| crystal | space group | case | theory | remark | result | experiment |
|---|---|---|---|---|---|---|
| Pb2ZrTiO6 | I4/m | - | mBJ | - | orientationally averaged effective hole mass (harmonic average) 0.740 mₑ | - |
| ordered Cd0.75Hg0.25Te | P-43m, cubic | (001) in-plane biaxial strain of -1% | BLYP | - | volume per atom 38.8 A^3/atom | - |
| ordered AlAs0.5Sb0.5 | P3m1, trigonal | - | MACE-MPA-0 (machine-learned potential) | - | modulus of rigidity (Hill average) 27.82 GPa; E_VRH 72.57 GPa; elastic stiffness coefficient c11 96.77 GPa; elastic stiffness coefficient c12 43.61 GPa; elastic stiffness coefficient c13 39.32 GPa; elastic stiffness coefficient c33 119.8 GPa | - |
| As6Ga5In | P3m1, trigonal | - | DFT-PBEsol | - | volume per atom 23.6 A^3/atom | - |
| Ba3O8SrZr2 | Amm2, orthorhombic | +3% strain applied along the [001] axis | DFT (r2SCAN) | - | a 5.871 Å; lattice parameter b 5.871 Å; lattice parameter c 13.70 Å; crystal density 5.696 g/cm^3; average nearest-neighbor distance 2.269 Å; shortest Ba nearest-neighbour distance 2.642 Å | - |
| ordered Sn0.5625Si0.4375 | Pm, monoclinic | - | WC | - | volume per atom 28.2 A^3/atom | - |
| corundum-type V2O3 | R-3c | no spin | DFT-PBE | doubtful | N(E) within ~0.4 eV of EF 0.957 states/eV per atom | - |
| Fe4LaSn2 | P42/mnm, tetragonal | - | DFT-PBE | - | a 8.022 Å; lattice parameter c 4.058 Å | - |
| As2BaGa2 | P21/c, monoclinic | P = 3 GPa | HSE03 | - | computed lowest direct bandgap 1.726 eV | - |
| Fe2GaN3 | Imm2, orthorhombic | - | WC | - | N(E) within ~0.2 eV of EF 0.592 states/eV per atom | - |
| ilmenite-type zinc metastannate | R-3, rhombohedral | (0001) in-plane biaxial strain of +1% | GLLB-SC | - | computed bandgap 3.24 eV | unstrained ZnSnO3 (R-3): band gap 3.7 eV (powder, optical absorption) |
| Ba2FeTaO6 | P4/mmm | - | revTPSS | not the ground state | computed bandgap 0.00 eV | - |
| AlAs2Ga2Sb | Imm2, orthorhombic | +2.25% strain applied along the [100] axis | PBE0@PBE | - | computed bandgap 1.60 eV | - |
| Sn2ZnF6 | Immm | - | DFT-PBEsol | - | volume per atom 14.8 A^3/atom | - |
| GaSSeTl | P-6m2, hexagonal | +1% strain applied along the [11-20] axis | rVV10 | - | computed bandgap 0.00 eV | - |
| AlGa2P3 | Cc, monoclinic | - | GFN1-xTB (tight binding) | - | volume per atom 22.1 A^3/atom | - |